Computed values

crystal	symmetry	theory	result	lab value
NbAgCs2O4	I-4	HSE06	computed direct gap Eg^dir 4.72 eV; bandgap calculated with spin–orbit coupling (SOC) 3.94 eV	-
PuLa2Rb3S6	C2/m	r2SCAN+rVV10	computed direct gap Eg^dir 1.03 eV; bandgap calculated with spin–orbit coupling (SOC) 0.85 eV	-
InLaNa2F8	Pmmm	HSE06	computed direct gap Eg^dir 6.82 eV; bandgap calculated with spin–orbit coupling (SOC) 6.75 eV	-
Bi2ScNaRb2	Ibam	r2SCAN+rVV10	computed direct gap Eg^dir 1.18 eV; bandgap calculated with spin–orbit coupling (SOC) 1.01 eV	-
C8H6N6NiZn	C2/c	HSE06	computed direct gap Eg^dir 5.23 eV; bandgap calculated with spin–orbit coupling (SOC) 5.19 eV	-
C12H7Br2N	P21	r2SCAN+rVV10	computed direct gap Eg^dir 2.98 eV	-
2H-BaNiO3	P63/mmc	HSE06	computed direct gap Eg^dir 3.24 eV; bandgap calculated with spin–orbit coupling (SOC) 3.22 eV	-
CoZnCs2O4	Fddd	HSE06	computed direct gap Eg^dir 3.03 eV	-
NbFrOBr4	C2	HSE06	computed direct gap Eg^dir 2.82 eV; bandgap calculated with spin–orbit coupling (SOC) 2.62 eV; computed lowest direct energy gap with spin–orbit effects 2.66 eV	-
TcAg3Cl7	Cm	HSE06	computed direct gap Eg^dir 2.02 eV	-
GaNaK2O3	Cmme	HSE06	computed direct gap Eg^dir 4.36 eV; bandgap calculated with spin–orbit coupling (SOC) 4.34 eV	-
UTh4O10	R-3m	HSE06	computed direct gap Eg^dir 2.66 eV	-
C4H5N3O2	P21/c	HSE06	computed direct gap Eg^dir 5.18 eV; bandgap calculated with spin–orbit coupling (SOC) 5.18 eV	-
LaSeF	Pnma	HSE06	computed direct gap Eg^dir 4.09 eV; bandgap calculated with spin–orbit coupling (SOC) 3.96 eV	LaSeF (P4/nmm): band gap = 2.2 eV
C7H5Cl2NO	Cc	HSE06	computed direct gap Eg^dir 4.79 eV; bandgap calculated with spin–orbit coupling (SOC) 4.63 eV	-
Na3CaCO7P	P21/m	r2SCAN	computed direct gap Eg^dir 5.02 eV	-